DFT (PBEsol) predicts that NiPdPt<sub>2</sub>Co<sub>2</sub> (space group P4mm, #99) ((001)-plane biaxial strain: +0.75%) has a cell parameter a of 2.679 Å, a lattice parameter c of 10.78 Å, a crystal density of 14.45 g cm⁻³, a mean nearest-neighbour (NN) spacing of 2.601 Å, a shortest Pd–X distance (X in the first shell) of 2.590 Å and a longest Pd bond length in the first coordination shell of 2.679 Å.

DFT (PBEsol) gives AuPtO<sub>2</sub> (space group P2/m, #10) (remark: doubtful) a cell parameter a of 5.987 Å.

mBEEF gives In<sub>2</sub>CaSb (space group P4/mmm, #123) (remark: doubtful: it relaxed to a cell whose proportions differ from the given one's by over 8%) a volume per atom of 27 A^3/atom.

AM05 predicts that ordered Zr<sub>0.8</sub>Ti<sub>0.2</sub>Zn (space group P4/mmm, #123) has an optical reflectance for 589 nm light of 57.67 %, a refractive index at 589 nm of 3.351, an imaginary part of the refractive index at 589 nm of 3.569, a refractive index at 193 nm of 1.993 and an imaginary part of the refractive index at 193 nm of 1.813.

PET-OMAD-S (machine-learned potential) predicts that Mo<sub>2</sub>Nb<sub>2</sub>CN<sub>3</sub> (space group P3m1, #156) (at 4.5 GPa) has a volume per atom of 10 A^3/atom.

vdW-DF3-opt1 predicts that Cr<sub>2</sub>Y<sub>2</sub>B<sub>3</sub> (space group C2/m, #12) (in the unit cell of Y<sub>2</sub>Cr<sub>2</sub>C<sub>3</sub>) has a DOS near E<sub>F</sub> (about ±0.2 eV) of 0.716 states/eV per atom.

WC gives Al<sub>2</sub>AgAsSe<sub>2</sub> (space group I-4m2, #119) an E<sub>f</sub> of -0.5 eV/atom.

DFT (r2SCAN) gives ZrRb<sub>2</sub>ClBr<sub>5</sub> (space group I4mm, #107) a volume per atom of 34 A^3/atom.

r²SCAN+D3(BJ) predicts that C10H6Ga2F4N4 (space group C2/m) (+3% uniaxial strain along [001], other dimensions held) has a mean nearest-neighbour (NN) spacing of 1.308 Å, a shortest F–X distance (X in the first shell) of 1.760 Å and a longest F bond length in the first coordination shell of 1.760 Å.

DFT (PBEsol) gives Cu<sub>3</sub>AgPd<sub>2</sub> (space group Fddd, #70) a lowest ω<sub>opt</sub>(Γ) (< 0 if imaginary) of 44.26 cm-1.

DFT (r2SCAN) gives InAuAgBa<sub>2</sub> (space group Pmmm, #47) a volume per atom of 31 A^3/atom.

hybrid DFT (HSE06) gives Co<sub>4</sub>MnTe<sub>6</sub> (space group R-3, #148) ((0001)-plane biaxial strain: -3%) (remark: not the ground state; doubtful) a volume per atom of 21 A^3/atom.

MACE-MPA-0 (machine-learned potential) predicts that NbZrGe (space group P4/nmm, #129) has a volume per atom of 19 A^3/atom.

DFT (PBEsol) gives Ba4O3 (space group R-3m) (at 4 GPa) a DOS near E<sub>F</sub> (about ±0.2 eV) of 0.340 states/eV per atom.

DFT-LDA predicts that SnZr<sub>4</sub>Se<sub>6</sub>Te<sub>4</sub> (space group P3m1, #156) (remark: doubtful: it includes the strain energy of another functional's geometry) has an E<sub>f</sub> of -1.0 eV/atom.

DFT (r2SCAN) predicts that Au<sub>3</sub>Ge (space group Imm2, #44) has a lowest ω<sub>opt</sub>(Γ) (< 0 if imaginary) of 43.01 cm-1.

DFT (PBEsol) predicts that ordered Sn<sub>0.6</sub>Si<sub>0.4</sub> (space group R3m, #160) (uniaxial strain ∥ [11-20]: +0.8%) has a calculated band gap of 0.0 eV.

DFT (PBEsol) predicts that AgLaPbS<sub>2</sub>Se (space group Cmcm, #63) has a volume per atom of 25 A^3/atom.

DD-RSH-CAM gives Mg<sub>4</sub>RbSb<sub>3</sub> (space group P4/mmm, #123) a calculated E<sub>g</sub>^dir of 1.745 eV.

DFT (PBEsol) gives HfOS (space group P2<sub>1</sub>3, #198) (uniaxial strain ∥ [001]: -3%) an ε(0) of 16.

HSE06+D3 gives SeO<sub>2</sub> (space group Pmc2<sub>1</sub>, #26) a longest O bond length in the first coordination shell of 1.791 Å.

DFT (r2SCAN) predicts that InAlHgS<sub>2</sub>Te<sub>2</sub> (space group C2, #5) has an effective mass of electrons of 0.18 mₑ.

MS2 gives an isolated sheet of BiSbTe<sub>3</sub> (uniaxially strained by +4% along a shortest lattice vector) an effective mass of electrons of 0.10 mₑ.

DFT (r2SCAN) gives Sc5P4Sb (space group R-3m) (on the lattice of Y5P4Sb) a DOS near E<sub>F</sub> (about ±0.2 eV) of 0.193 states/eV per atom.

hybrid DFT (HSE06) gives CaSr<sub>2</sub>B<sub>6</sub>O<sub>12</sub> (space group R-3, #148) (in the unit cell of Ba<sub>2</sub>CaB<sub>6</sub>O<sub>12</sub>) a mean nearest-neighbour (NN) spacing of 1.523 Å and a mean Sr-site bond distance (CN = 9) of 2.829 Å.

SevenNet-l3i5 (machine-learned potential) gives Sn<sub>2</sub>Mn<sub>3</sub>S<sub>2</sub> (space group R-3m, #166) (remark: without LO-TO splitting) a highest optical phonon frequency at Γ of 364 cm-1.

TM gives PtNO2F6 (space group Cmmm) (at 8 GPa) a net magnetization of 0.1 μB per atom.

DFT (r2SCAN) gives Ni<sub>2</sub>Sc<sub>2</sub>Ge<sub>3</sub> (space group Cmcm, #63) a volume per atom of 16 A^3/atom.

DFT (r2SCAN) predicts that RhSn2 (space group I4/mcm) (-2% biaxial strain in the (110) plane) has a strain perpendicular to the (110) plane of 1.561 %.

SCAN+rVV10 gives Mo<sub>2</sub>ZrO<sub>8</sub> (space group P-3m1, #164) (at 6 GPa) a volume per atom of 12 A^3/atom. When Mo2ZrO8 (C2/c) at ambient pressure is measured, the volume is 13.00 Å³/atom (diffraction).

r²SCAN+SOC gives SrGeTe<sub>2</sub> (space group P4/mmm, #123) (remark: doubtful: it includes the strain energy of another functional's geometry) an E<sub>f</sub> of -0.9 eV/atom.

hybrid DFT (HSE06) gives CaWO4 (space group I41/a) (+6.75% shear strain between [110] and [001]) a calculated band gap of 5.6 eV.